Computed values

Al1 C2 Cu1 O6 in R-3, No. 148 (+0.75% biaxial strain in the (0001) plane) was studied in r2SCAN meta-GGA, where its strain energy equals 0.962 meV atom⁻¹ and its average in-plane stress (tensile positive) equals 2.248 GPa. Within DFT (PBEsol), Cd1 Cu1 Ga1 O3 in P3m1, No. 156 (at 8 GPa) is found to have a mean atomic volume of 11 A^3/atom. Within GLLB-SC, cubic lead hafnium oxide in Pm-3m, No. 221 (at 12 GPa) is found to have a calculated lowest direct bandgap of 4.620 eV. In the lab, PbHfO3 (perovskite, Pbam) at ambient pressure shows a band gap of 3.4 eV (optical measurement). Within DFT (PBE), Cd2 Pb1 Se4 Zn1 in P3m1, No. 156 (at 4.5 GPa) is found to have a mean atomic volume of 28 A^3/atom. Within TPSS, tin(IV) hydride (SnH4) in Cmcm, No. 63 (remark: doubtful: it includes the strain energy of another functional's geometry) is found to have a formation enthalpy of 0.2 eV atom⁻¹. Within HSEsol, Mg1 Te2 Zn1 in Pmn21, No. 31 is found to have a calculated VBM–CBM gap of 2.3 eV. CsCl-type caesium iodide was studied in r2SCAN meta-GGA, where its formation enthalpy equals -1.9 eV atom⁻¹. Experiment gives it a formation enthalpy of -346.6 kJ/mol (298.15 K, evaluated thermochemical data). InAu3O2 in Pmma was studied in DFT (PBEsol) (remark: doubtful: it includes the strain energy of another functional's geometry), where its formation enthalpy equals -0.1 eV atom⁻¹. HgZnTe2 in P3m1 was studied in DFT (PBEsol), where its frequency of the lowest Γ-point optical mode (negative values denote imaginary frequencies) equals 22.08 1/cm. Cl1 Cs1 F1 K1 in P4/mmm, No. 123 was studied in DFT (PBEsol), where its formation enthalpy equals -2.2 eV atom⁻¹. Ni in I4/mmm was studied in SevenNet-l3i5 (machine-learned potential), where its mean atomic volume equals 11 A^3/atom. Experimentally, Ni (Fm-3m) has a volume of 10.94 Å³/atom (293 K, diffraction). Within PBE+D3(BJ), Au2AgIn2 in P3m1 (+1.5% biaxial strain in the (0001) plane) (remark: doubtful) is found to have a N(E) within ~0.2 eV of EF of 0.348 states/eV per atom. Within vdW-DF-cx, C15 CaPd2 in Fd-3m, No. 227 is found to have a N(E) within ~0.2 eV of EF of 0.539 states/eV per atom. Within HSE06@PBE, As1 Ga4 P3 in Pm, No. 6 is found to have a calculated lowest direct bandgap of 1.914 eV. Within DFT (PBEsol), tetragonal lead(II) titanate in P4mm, No. 99 (+2.4% uniaxial strain along [110]) is found to have an a-axis lattice constant of 3.925 angstrom, a D_calc of 8.028 g/cm3, a mean NN distance of 2.013 angstrom, a distance from oxygen to the closest atom in its first coordination shell of 1.786 angstrom and a first-shell O bond distance (max.) of 1.983 angstrom. Experimentally, unstrained PbTiO3 (P4mm) has a density of 7.9 g/cm³ (single crystal). Experimentally, unstrained PbTiO3 (tetragonal perovskite, P4mm) has a = 3.902, c = 4.156 Å (single crystal, 298 K, neutron diffraction). Within DFT (PBEsol), Cd2MnZnTe4 in Cm is found to have a me* of 1.19 m₀.